formula; space group; system; measured; functional; remark; result
HgZn4Se4Te; Imm2; -; -; PBEsol+D3; -; direction-averaged hole mass mh (harmonic mean) 0.171 m_0
marcasite-type ruthenium diantimonide; -; -1% isotropic strain within the (001) plane; unstrained RuSb2 (marcasite, Pnnm): band gap = 0.29 eV (single crystal, electrical resistivity); r²SCAN; doubtful: the gap is so narrow that the bands may be crossed or inverted; theoretical energy band gap 0.11 eV
tetragonal perovskite barium titanate; -; at 4 gigapascals; BaTiO3 (P4mm) at ambient pressure: volume = 12.86 Å³/atom (diffraction); PET-OMAD-S (machine-learned potential); -; mean atomic volume 12.3 A^3/atom
Co4NiSi10; C2/m; +1.6% axial strain in the [001] direction; -; GGA-PBE; -; "unit-cell parameter a 12.54 Å; b-axis lattice constant 3.771 Å; cell length c 9.336 Å; D_calc 4.920 g/cm3; average nearest-neighbor distance 2.315 Å; d_min(Si–first shell) 2.303 Å"
Fe3Ni5; Pmm2; -; -; GGA-PBE; -; mean atomic volume 11.2 A^3/atom
Mo4AlSe8; F-43m; -; -; MACE-MPA-0 (machine-learned potential); -; "Hill-averaged shear modulus GH 36.42 GPa; VRH-averaged elastic modulus E 95.25 GPa; single-crystal elastic constant C11 125.8 GPa; single-crystal elastic constant C12 60.99 GPa; single-crystal elastic constant C44 39.38 GPa; Poisson's ratio (Voigt–Reuss–Hill average) 0.308"
HfTi3Nb2N6; P3m1; at 4 gigapascals; -; WC; -; electronic DOS in a window of about ±0.4 eV centered on the Fermi energy 0.408 states/eV per atom
PbHfCO; P3m1; at 6 gigapascals; -; rev-vdW-DF2; doubtful; "unit-cell parameter a 3.533 Å; cell length c 6.441 Å; d_min(O–first shell) 1.973 Å; largest O–ligand distance in the first coordination shell 1.973 Å"
B35 iron germanide; -; NSP calculation; FeGe (B35 (CoSn-type) kagome, above CDW transition, P6/mmm): a = 4.983, c = 4.049 Å (single crystal, 150 K, synchrotron single-crystal XRD); GGA-PBE; -; "unit-cell parameter a 5.004 Å; cell length c 3.927 Å; D_calc 7.516 g/cm3; average nearest-neighbor distance 2.448 Å"
Zr3Se2S4; P-1; -; -; r²SCAN+D3(BJ); -; "D_calc 4.346 g/cm3; average nearest-neighbor distance 2.588 Å; unit-cell parameter a 6.420 Å; b-axis lattice constant 6.421 Å; cell length c 7.011 Å; mean distance between the zirconium site and the 6 closest atoms 2.605 Å"
TaMoS2Se2; P-6m2; -3% biaxial strain in the (0001) plane; -; PBE+D3(BJ); -; "unit-cell parameter a 3.187 Å; cell length c 12.48 Å; D_calc 7.551 g/cm3; average nearest-neighbor distance 2.482 Å; d_min(Se–first shell) 2.558 Å; largest Se–ligand distance in the first coordination shell 2.558 Å"
scheelite-type yttrium arsenate; I41/a; -; -; GGA-PBEsol; doubtful; mean distance between the arsenic site and the 4 closest atoms 1.720 Å
Pb2FeTaO6; Fm-3m; spins alternating (001) planes; Pb2FeTaO6 (alloy, R3m): ordered moment = 3.08 μB (for Fe, 10 K, neutron powder diffraction); HSE06; -; largest on-site spin moment 4.080 μB
EuZnSiSe4; Ama2; -0.5% biaxial strain in the (010) plane; -; LDA; -; "unit-cell parameter a 10.38 Å; b-axis lattice constant 6.121 Å; cell length c 10.33 Å; D_calc 5.683 g/cm3; average nearest-neighbor distance 2.418 Å; d_min(Si–first shell) 2.289 Å"
Ir2Cu; I4/mcm; -; -; LDA; -; theoretical energy band gap 0.00 eV
face-centered cubic platinum; -; -1% isotropic strain within the (001) plane; unstrained Pt (Fm-3m): volume = 15.09 Å³/atom (diffraction); GFN1-xTB (tight binding); -; mean atomic volume 17.3 A^3/atom